Q: What does DFT-r2SCAN give for La₂BiH₃ (P-3m1, no. 164)?
A: The cell volume per atom is 19 Å³ per atom.

Task: estimate the DFT-r2SCAN result for Lu₂YH₄ (R-3m, no. 166).
Answer: cell volume per atom 14 Å³ per atom

Q: What does DFT-PBE give for KAgS (I4/mmm, no. 139)?
A: The cell volume per atom is 35 Å³ per atom.

Q: What does DFT-r2SCAN give for MnNbAsO2 (Ama2)?
A: The cell volume per atom is 15 Å³ per atom.

Task: estimate the DFT-r2SCAN result for Li₂BeSi₅N₈ (P1, no. 1).
Answer: cell volume per atom 9 Å³ per atom

Q: What does r2SCAN+U give for Bi₂NiCrO₆ (R3, no. 146)?
A: The cell volume per atom is 12 Å³ per atom.

Task: estimate the DFT-r2SCAN result for RhPS (P2₁3, no. 198).
Answer: cell volume per atom 15 Å³ per atom

Task: estimate the DFT-r2SCAN result for NaV₃O₆(SO₄)₂ (R32, no. 155).
Answer: cell volume per atom 12 Å³ per atom

Q: What does r2SCANh give for BiTaO₄ (Pnc2, no. 30)?
A: The cell volume per atom is 14 Å³ per atom.
Experimentally, BiTaO4 (Pnna) has a volume of 13.72 Å³/atom (diffraction).

Task: estimate the DFT-PBE result for SmSF (P4/nmm, no. 129).
Answer: cell volume per atom 18 Å³ per atom
Experimentally, SmSF (P4/nmm) has a volume of 17.29 Å³/atom (diffraction).

Q: What does DFT-PBEsol give for SrRu2P2 (I4/mmm)?
A: The cell volume per atom is 18 Å³ per atom.

Q: What does r2SCAN+rVV10 give for MgPdBr₆ (Pnn2, no. 34)?
A: The cell volume per atom is 26 Å³ per atom.